Computed values

[DFT-PBEsol] Ag4Cd2Si2Se7S (Pm): aggregate compressional wave velocity V_P = 3.736 km s⁻¹, transverse wave speed c_T in a polycrystalline solid = 1.675 km s⁻¹, Debye temperature from elastic constants = 193.8 K
[r²SCAN+rVV10] Fe2AuC (C2/m, no. 12): calculated band-gap energy = 0.00 eV
[QSGW] MgO (magnesia) (Fm-3m, no. 225), -0.8% uniaxial strain along [110]: calculated E_g^dir = 9.024 eV; vs observed: unstrained MgO (Fm-3m): band gap 7.8 eV
[DFT-r2SCAN] Ba3Sr3O2Se4 (C2, no. 5): orientationally averaged effective hole mass (harmonic average) = 0.545 m_e